As measured, ZrCo2 (Fd-3m) has a formation enthalpy of -107 kJ/mol, or -0.371 eV/atom (298 K, direct synthesis calorimetry).
Q: What does r2SCAN give for C15 ZrCo2?
A: The formation energy per atom is -0.21 eV/atom.